First-principles data

DFT (PBEsol) predicts that Ba2CaF6 (Immm) has an elastic-constant Debye temperature T_D of 299.0 K. DFT-LDA predicts that SrSc2O4 (Ama2) has a calculated min. direct gap of 3.564 eV. r2SCAN meta-GGA gives ordered Ba0.5Sr1.5MgAs1.5P0.5 (Cm) a m_e* of 0.42 m_e. DFT (PBEsol) gives Li2RbPSeS3 (Cm) a K_0 of 29 GPa. Experiment gives Fe3N (P6322) a saturation moment per atom of 1.5 μB (ε). HSE06 hybrid DFT gives ε-Fe3N a total magnetic moment per atom of 2.42 Bohr magnetons per atom. HSE06 hybrid DFT gives Pd5Ge (C2/m) a calculated energy band gap of 0.00 eV. Experiment gives InP0.4As0.6 (alloy, F-43m) a band gap of 0.79 eV (film, 77 K, photoluminescence). DFT (PBEsol) predicts that ordered InP0.4As0.6 (Cm) (at 1.5 GPa) (remark: doubtful: the gap is so narrow that the bands may be crossed or inverted) has a calculated min. direct gap of 0.082 eV. r2SCAN+SOC gives Hf2Pt2ZnHg (C2/m) (+1.6% biaxial strain in the (001) plane) a volume of 18.1 Å³ per atom. AM05 predicts that AuAlTe2 (R-3m) has an E_form of -0.08 eV per atom. HSE06 hybrid DFT gives Cu2CdGeS2Se2 (Fmm2) (-1.2% biaxial strain in the (001) plane) a lattice constant a of 7.863 Å, a b lattice parameter of 7.926 Å, a lattice constant c of 11.04 Å, a crystal density of 5.157 g/cm^3, a mean nearest-neighbour (NN) spacing of 2.335 Å and a d_min(S–first shell) of 2.256 Å. PET-OMat-S (machine-learned potential) predicts that Ca4Zn2Ni3Ru (Cm) has an arithmetic mean of the Voigt and Reuss shear moduli of 28.51 GPa, a Hill-averaged Young's modulus of 74.25 GPa, a Γ-point frequency of the computational cell's topmost phonon branch of 234.7 cm⁻¹, an enthalpy of mixing ΔH_mix from the Immm end members Ca2ZnNi2 and Ca2ZnRu2 of 17.51 meV atom⁻¹, a Poisson's ratio (Voigt–Reuss–Hill average) of 0.302 and a polycrystalline longitudinal sound velocity of 4.571 km/s. HSE06 hybrid DFT predicts that NbAgRu (P63/mmc) has a mean density of states in a window of roughly ±0.2 eV centred on E_F of 0.779 states/eV per atom. DFT-LDA predicts that CaLaPdCu (F-43m) has a volume of 21.5 Å³ per atom. DFT-LDA predicts that HfSn2S4Se2 (P-3m1) has a hole effective mass m_h* harmonically averaged over directions of 0.414 m_e. DFT-LDA predicts that Ag2AuCoO4 (Pm) (on the lattice of Na2AuCoO4) has a total magnetic moment per atom of 0.00 Bohr magnetons per atom. DFT (PBEsol) predicts that BaSiS3 (C2/m) has an E_form of -1.39 eV per atom.